| Crystal | Space group | Functional | Volume [Å³ per atom] | measured |
|---|---|---|---|---|
| barium lead gold selenide (BaPbAu2Se4) | I222, orthorhombic | r2SCAN+rVV10 | 29.2 | - |
| zirconium ruthenium arsenide (ZrRuAs) | P-62m, hexagonal | DFT-r2SCAN | 16.4 | - |
| titanium rhenium boride (Ti2ReB3) | Cmcm, orthorhombic | DFT-r2SCAN | 10.0 | - |
| O4SZn | Pnma, orthorhombic | DFT-r2SCAN | 11.4 | volume 11.55 Å³/atom (diffraction) |
| CdClCuO | R3m, rhombohedral | DFT-r2SCAN | 18.7 | - |
| cesium tin arsenide (Cs2SnAs2) | Ibam, orthorhombic | HSEsol | 38.8 | volume 39.40 Å³/atom (diffraction) |
| Ti6RuB2 | Cmmm | DFT-r2SCAN | 13.7 | - |
| C3H4N2I | P-1 | r2SCAN+D4 | 13.7 | - |
| tungsten molybdenum sulfide (W2Mo3S10) | Cm, monoclinic | r2SCAN+rVV10 | 18.1 | - |
| KNaBa2F6 | Fm-3m | DFT-r2SCAN | 17.1 | - |
| potassium sodium indium arsenide (K2NaInAs2) | Ibam, orthorhombic | DFT-PBE | 30.3 | volume 29.26 Å³/atom (diffraction) |
| AgS7SiY3 | P63, hexagonal | DFT-HSE06 | 20.5 | - |
| hafnium zirconium aluminum silicide (Hf2Zr2Al2Si) | Cmmm, orthorhombic | DFT-r2SCAN | 18.7 | - |
| B1 AsLa | - | DFT-r2SCAN | 29.8 | volume 28.72 Å³/atom (diffraction) |
| LuPt3B | P4mm | DFT-r2SCAN | 15.5 | - |
| lanthanum gallium germanide (La4Ga9Ge) | Amm2, orthorhombic | DFT-PBEsol | 21.6 | - |
| Sr2CuWO6 | I4/m | DFT-r2SCAN | 12.4 | volume 12.40 Å³/atom (diffraction) |
| NSeTi2 | P63/mmc, hexagonal | DFT-PBE | 13.2 | - |
| rubidium nickel fluoride (Rb4Ni3F12) | P2/m, monoclinic | r2SCAN+U | 15.9 | - |
| TlBiS3 | Pnma | r2SCAN+rVV10 | 25.4 | - |
| Cl2FP | Pnma, orthorhombic | r2SCAN+D4 | 24.9 | - |
| C12ClF15Si4 | P1, triclinic | r2SCAN+rVV10 | 13.5 | - |
| O6Pb3S | Cmcm, orthorhombic | r2SCAN+rVV10 | 17.5 | O6Pb3S (P21/m): volume 16.23 Å³/atom (diffraction) |
| sodium platinum tantalum telluride (NaPtTaTe3) | P21/m, monoclinic | DFT-r2SCAN | 26.1 | - |
| IOY | P4/nmm, tetragonal | DFT-PBE | 26.9 | - |
| Ge2I6KTl | Fm-3m, cubic | DFT-r2SCAN | 40.4 | - |
| lithium rhodium lead arsenide (Li4Rh2PbAs) | I-42d, tetragonal | DFT-PBE | 14.8 | - |
| bismuth aluminum chromium oxide (Bi2Al2Cr2O9) | Pbam, orthorhombic | DFT-r2SCAN | 12.3 | - |
| U-Ni-Al compound UNi3Al2 | P6/mmm, hexagonal | DFT-r2SCAN | 14.8 | - |
| Al2SiO5 | C2/c | DFT-PBE | 8.7 | Al2SiO5 (P-1): volume 9.17 Å³/atom (diffraction) |
| Ba2CrOsO6 | Fm-3m | DFT-r2SCAN | 12.7 | - |
| strontium boride (SrB12) | Fm-3m, cubic | DFT-PBE | 8.5 | - |